With PBE0, we obtain for Au2MgF8 in C2/m, #12 a calculated direct gap Eg,dir of 4.503 eV.

With HSE06, we obtain for Ge2STe in Cm, #8 (+0.5% (001) biaxial strain) a calculated direct gap Eg,dir of 1.116 eV, a strain energy of 0.206 meV/atom and a ⟨σ∥⟩ (tension positive) of 0.268 GPa.

With HSE06, we obtain for Ba3ZnN2O in P4/mmm a calculated direct gap Eg,dir of 1.334 eV.

With TPSS, we obtain for Al4InN5 in I-4, #82 a calculated direct gap Eg,dir of 2.842 eV. Experimentally, Al0.8In0.2N (alloy, P63mc) has a band gap of 4.24 eV (film, along c, 300 K, spectroscopic ellipsometry).

Calculations on CdMg3O4 in R-3m with PBEsol+U yield a calculated direct gap Eg,dir of 2.379 eV.

Calculations on Li3SbS4 in P-43m, #215 with HISS yield a calculated direct gap Eg,dir of 2.983 eV.

Calculations on LuCaNaH6 in P-6, #174 with r2SCANh yield a calculated direct gap Eg,dir of 4.786 eV.

With SCAN+rVV10, we obtain for Cd2In2O5 in R3m (on the lattice of Zn2In2O5) a calculated direct gap Eg,dir of 0.757 eV.